DFT results

Formula; Symmetry; Case; Functional; Remark; Result; lab value
In2GaNAs2; P3m1; -; PBE; -; "lattice constant a 3.992 Å; lattice constant c 9.914 Å; density 5.622 g/cm³; mean distance to the nearest neighbour 2.323 Å"; -
Hf2Zr3O10; R-3m; [0001] axis strained by -3%, remaining dimensions unchanged; PET-MAD-S 1.6 (machine-learned potential); -; "energy relative to the unstrained cell 11.96 meV/atom; uniaxial stress, positive in tension -12.21 GPa"; -
RbBr; Fm-3m; keeping the KBr lattice; WC; -; hole mass (harmonic mean over directions) 1.126 m_e; -
LaLuAl2O6; I-42m; -; PBEsol; -; electron effective mass 0.71 electron masses; -
LiTaO3; R-3c; under 8 GPa; r2SCAN; -; volume 10.2 Å³ per atom; LiTaO3 (R3c) at ambient pressure: volume = 10.57 Å³/atom (293 K, diffraction)
Mo2Cr2CN3; P3m1; -; PBE; doubtful; density of states within about 0.2 eV of the Fermi level 0.479 states/eV per atom; -
TaPt3Se8; P2/m; biaxial ε∥ = +1.2%, (100) plane; PBE+D3(BJ); doubtful: the average over energy may be far from the value at the Fermi level itself, and can even change the other way; density of states within about 0.4 eV of the Fermi level 0.372 states/eV per atom; -
ScInN2; R-3m; biaxial ε∥ = +1%, (0001) plane; PBEsol; -; lowest optical phonon at the zone centre (negative if imaginary) 129.6 cm⁻¹; -
VSeO5; Pnma; -; PBE; -; volume 14.5 Å³ per atom; -
Pd2GeSi; P21; -; PBE; -; density of states within about 0.2 eV of the Fermi level 0.296 states/eV per atom; -
MgS2; R-3m; initial symmetry C2/m; GW (G0W0@PBE); -; calculated band gap 2.33 eV; -
Sn4GeS3Te2; Cm; +4.5% uniaxial strain along [010]; PET-MAD-S 1.6 (machine-learned potential); -; volume 27.9 Å³ per atom; -
LaScO3; P3m1; -; r2SCAN; without LO-TO splitting; highest zone-center phonon 583 cm⁻¹; -
Hg2MgSTe2; Imm2; -; SevenNet-0 (machine-learned potential); -; bulk modulus 36 GPa; -
La2Co2Pt4P3; I4_1/amd; -; PBE; -; largest spin moment on one atom 1.160 μB; -
KAlTe2; I4/mcm; -; GW (G0W0@PBE); -; calculated smallest direct gap 2.847 eV; -
R8 Si; -; biaxial ε∥ = +1%, (0001) plane; PBE; -; lowest optical phonon at the zone centre (negative if imaginary) 134.0 cm⁻¹; -
Sb; P6_3/mmc; -; PBEsol; -; volume 26.2 Å³ per atom; volume = 25.11 Å³/atom (diffraction)
TaWCo6; P-6m2; -; PET-OMat-S (machine-learned potential); -; volume 11.7 Å³ per atom; -
V2TaNbO8; Immm; +1.6% strain applied along the [001] axis; revPBE; -; magnetic moment 0.33 μB per atom; -
KI; Pm-3m; -; LDA; -; bulk modulus 19 GPa; bulk modulus = 24.2 GPa (8-coordinate, high-pressure phase)
CdHg3Cl8; P-42m; -; PET-OMat-S+D3(BJ) (machine-learned potential); -; formation energy -0.92 eV per atom; -
SiO2; P1; under biaxial strain of -3.6% in the (001) plane, other dimensions fixed; PET-MAD-S 1.6 (machine-learned potential); -; "energy relative to the unstrained cell 14.59 meV/atom; mean in-plane stress, positive in tension -3.414 GPa"; -
InGaSe2Te; P3m1; -; r2SCAN; -; density of states within about 0.4 eV of the Fermi level 0.256 states/eV per atom; -